Simulation summary

rhombohedral Al₃AsGaP₃ (R3m, No. 160), -1.2% uniaxial strain along [0001] by r2SCAN+D3(BJ) → harmonic average of the effective mass of holes over crystal directions 0.318 mₑ
monoclinic GeSi₂ (Cm, No. 8) by PET-MAD-S 1.6 (machine-learned potential) → heat of formation 0.0 eV atom⁻¹
LuGa2AlSe6 (R3) by r2SCAN+rVV10 → harmonic average of the effective mass of holes over crystal directions 0.896 mₑ
Pb2SSe (P4/mmm) by LAK → theoretical smallest valence-to-conduction band gap at the same k-point 1.064 eV [observed: PbS0.5Se0.5 (alloy, Fm-3m): band gap = 0.33 eV (300 K)]
molybdenum diselenide (MoSe₂), 2D form, -1% biaxial strain in its plane by HSE06@PBE → E_vac − E_CBM 3.4 eV
Mg3Bi2 (Pn-3m) by SevenNet-0 (machine-learned potential) → lowest zone-center optical phonon frequency (negative if imaginary) -50.14 cm-1
Pb3SnS4 (P4/mmm), +0.8% biaxial strain in the (110) plane by GGA-PBEsol → cell parameter a 4.156 Å, length of lattice vector c 11.85 Å, D_calc 7.043 g/cm3, strain perpendicular to the (110) plane -0.160 %
o-hafnium oxide (Pca2₁, No. 29), -0.75% biaxial strain in the (001) plane by GGA-PBEsol → cell parameter a 5.191 Å, cell parameter along the b axis 4.988 Å, length of lattice vector c 5.072 Å, D_calc 10.64 g/cm3, average nearest-neighbor distance ⟨dNN⟩ 2.062 Å, min. O–1NN distance 2.033 Å [observed: unstrained HfO2 (phase not stated): density = 10.2 g/cm³]